Computed values

Task: estimate the DFT (r2SCAN) result for the vanadium cobalt nickel germanide V2CoNiGe2 [P-4m2, no. 115].
Answer: magnetic moment per atom 0.17 μ_B/atom

Task: estimate the MS2 result for intermetallic CoAgCuPd [P3m1, no. 156].
Answer: magnetic moment per atom 0.52 μ_B/atom

Task: estimate the DFT (PBE) result for Co3Au [Pm-3m].
Answer: magnetic moment per atom 1.33 μ_B/atom

Q: What does RPBE give for a 2D slab of MnPSe3 [R-3, no. 148] (2L) (remark: not the ground state)?
A: The magnetic moment per atom is 0.93 μ_B/atom.

Task: estimate the DFT (PBEsol) result for the (001) surface of rutile MnF2 [P42/mnm] (9.9 Å film) (remark: not the ground state).
Answer: magnetic moment per atom 1.67 μ_B/atom

Task: estimate the revPBE result for a L10 MnGa(110) slab [P4/mmm, no. 123] (15.3-Å-thick slab).
Answer: magnetic moment per atom 1.38 μ_B/atom

Task: estimate the DFT (PBEsol) result for a L10 PdNi(110) slab (9.4-Å-thick slab).
Answer: magnetic moment per atom 0.57 μ_B/atom

Task: estimate the DFT (r2SCAN) result for the (100) surface of Co2Si [Pnma] (4.8 Å film).
Answer: magnetic moment per atom 0.85 μ_B/atom

Q: What does HSE03 give for NiClI [R3m, no. 160]?
A: The magnetic moment per atom is 0.67 μ_B/atom.

Q: What does RPBE give for FeNiTlTeS [C222_1, no. 20] (remark: not the ground state)?
A: The magnetic moment per atom is 0.43 μ_B/atom.

Q: What does DFT (PBE) give for an intermetallic NiFe(010) slab [Cmmm, no. 65] (10.8-Å-thick slab)?
A: The magnetic moment per atom is 1.71 μ_B/atom.

Q: What does DFT (PBE) give for the (100) surface plane of iron bismuth iodide FeBiI [Pmn2_1, no. 31] (5.6-Å-thick slab)?
A: The magnetic moment per atom is 0.71 μ_B/atom.

Task: estimate the DFT (r2SCAN) result for an intermetallic CoAu(110) slab [P4/mmm, no. 123] (3.9-Å-thick slab).
Answer: magnetic moment per atom 1.07 μ_B/atom

Task: estimate the DFT-LDA result for the (010) surface of RbCuBr3 [Pbcn] (18.3 Å film) (remark: not the ground state).
Answer: magnetic moment per atom 0.00 μ_B/atom

Q: What does DFT (r2SCAN) give for the (001) surface plane of iron molybdenum silicide FeMoSi2 [P2_1, no. 4] (4.7-Å-thick slab)?
A: The magnetic moment per atom is 0.79 μ_B/atom.

Task: estimate the DFT-LDA result for an intermetallic CoNi2(0001) slab [P-3m1, no. 164] (6.0-Å-thick slab).
Answer: magnetic moment per atom 1.06 μ_B/atom

Q: What does DFT (r2SCAN) give for Fe3Co3PdPt2Ni3 [Pm, no. 6]?
A: The magnetic moment per atom is 1.44 μ_B/atom.

Task: estimate the DFT (PBEsol) result for a (001) film of Sr2FeO4 (about 12 Å thick (on the ordered crystal's own axes), with Cd for the outermost Sr).
Answer: magnetic moment per atom 0.46 μ_B/atom

Q: What does DFT-LDA give for a (010) film of Ti2GaSi (about 10 Å thick (on the ordered crystal's own axes), with Cd for the outermost Ga)?
A: The magnetic moment per atom is 0.13 μ_B/atom.

Q: What does LDA (VWN) give for an intermetallic FeCo3(110) slab [Pmmm, no. 47] (8.0-Å-thick slab)?
A: The magnetic moment per atom is 1.85 μ_B/atom.

Task: estimate the DFT-LDA result for a film with its surfaces parallel to the (110) planes of Co (approximately 9 Å thick, with Pd on the outermost Co sites).
Answer: magnetic moment per atom 1.28 μ_B/atom

Q: What does revPBE give for Mn2CoNiP2 [P21/m]?
A: The magnetic moment per atom is 0.87 μ_B/atom.

Task: estimate the DFT (r2SCAN) result for intermetallic Fe2CoRh [Fm-3m, no. 225].
Answer: magnetic moment per atom 2.28 μ_B/atom

Task: estimate the DFT (PBE) result for an intermetallic CoAg(11-20) slab [R-3m, no. 166] (8.0-Å-thick slab).
Answer: magnetic moment per atom 0.85 μ_B/atom

Q: What does DFT-LDA give for the (11-20) surface of KCrS2 [R-3m] (5.4 Å film)?
A: The magnetic moment per atom is 0.50 μ_B/atom.

Task: estimate the DFT (PBEsol) result for an intermetallic Fe3PtNi2(100) slab [C2/m, no. 12] (3.8-Å-thick slab).
Answer: magnetic moment per atom 1.71 μ_B/atom

Task: estimate the DFT (PBE) result for a Heusler Ni2MnSn(110) slab (4.2-Å-thick slab).
Answer: magnetic moment per atom 1.14 μ_B/atom

Q: What does DFT (PBEsol) give for NiAs-type CrSb [P6_3/mmc, no. 194]?
A: The magnetic moment per atom is 1.43 μ_B/atom.

Q: What does DFT (PBE) give for the (010) surface plane of titanium vanadium oxide TiVO4 [Pmn2_1, no. 31] (7.4-Å-thick slab)?
A: The magnetic moment per atom is 0.16 μ_B/atom.

Q: What does DFT (PBEsol) give for the barium chromium arsenide BaCr2As2 [I4/mmm, no. 139] (remark: not the ground state)?
A: The magnetic moment per atom is 0.82 μ_B/atom.

Q: What does DFT (PBEsol) give for the (110) surface of CoCuAl [F-43m] (3.9 Å film)?
A: The magnetic moment per atom is 0.35 μ_B/atom.

Q: What does DFT-LDA give for tetragonal EuTiO3?
A: The magnetic moment per atom is 1.36 μ_B/atom.
As measured, it has a saturation moment per atom of 1.346 μB (perovskite, slightly tetragonal at low temperature, powder, SQUID magnetometry).